First-principles data

HSE06 hybrid DFT predicts that chalcostibite CuSbS2 has a computed smallest direct band-gap energy Eg,dir of 1.67 eV. Experiment gives it a smallest direct gap of 1.6 eV (300 K, optical absorption).

r2SCAN+rVV10 predicts that RbRuBrF5 in P21/m has a computed smallest direct band-gap energy Eg,dir of 1.46 eV.

HSEsol gives BeGa2S4 in I-42m a computed smallest direct band-gap energy Eg,dir of 3.42 eV, a ρ of 3.50 g cm⁻³ and an energy relative to competing phases of -19 meV per atom.

HSEsol gives NbS2I2 in P-1 a computed smallest direct band-gap energy Eg,dir of 2.32 eV, a computed band gap including spin-orbit coupling of 2.21 eV, a ρ of 4.60 g cm⁻³ and an energy relative to competing phases of -84 meV per atom.

r2SCAN meta-GGA gives LiMnO(SO4) in Cc a computed smallest direct band-gap energy Eg,dir of 1.57 eV.

HSE06 hybrid DFT gives TlBa2SbO6 in C2/m a computed smallest direct band-gap energy Eg,dir of 1.49 eV.

r2SCANh gives trigonal LiNbO3 a computed smallest direct band-gap energy Eg,dir of 4.96 eV, a ρ of 4.68 g cm⁻³ and an energy relative to competing phases of -28 meV per atom. When it is measured, the smallest direct gap is 4.12 eV (optical absorption) and the density is 4.64 g/cm³ (trigonal, X-ray density).

HSEsol predicts that Cs2SiAs2 in Ibam has a computed smallest direct band-gap energy Eg,dir of 2.18 eV and a ρ of 4.25 g cm⁻³.